Calculated properties

compound	space group	system	method	bulk modulus B [GPa]	experimental value
orthorhombic CaSrSi	Pnma, No. 62	-	r2SCAN+rVV10	38	-
rhombohedral Bi8Se3	R-3m, No. 166	-	r2SCAN+rVV10	37	-
ScCl3	C2/m	-	r2SCAN+rVV10	17	-
trigonal SnTl2Sb2Se6	P-3, No. 147	-	r2SCAN+rVV10	32	-
monoclinic Mn3WB4	Pm, No. 6	-	r2SCAN	255	-
MnAlB	Cmcm	-	r2SCAN	129	-
trigonal VTiGeC	P-3m1, No. 164	-	r2SCAN	183	-
hexagonal YBaSi4N7	P63mc, No. 186	-	r2SCAN+rVV10	186	-
Sm4O4Se3	Amm2	-	r2SCAN	92	-
defect chalcopyrite HgGa2S4	I-4	-	r2SCAN	44	bulk modulus = 48.1 GPa (defect chalcopyrite, powder, high-pressure experiment)
triclinic V4Zn3MgO14	P1, No. 1	without spin polarization	r2SCAN+U+rVV10	60	-
rhombohedral BiRh3Mg3	R-3m, No. 166	-	r2SCAN	112	-
triclinic Ni3Fe2(SeO3)6·2H2O	P-1, No. 2	-	r2SCAN+U+rVV10	53	-
tetragonal BiNi2Sc5	I4/mcm, No. 140	-	r2SCAN	56	-
Nb3Sb2Te5	I-43m	-	r2SCAN+D4	101	-
rhombohedral Pb2CaSb2	R-3m, No. 166	-	r2SCAN+rVV10	35	-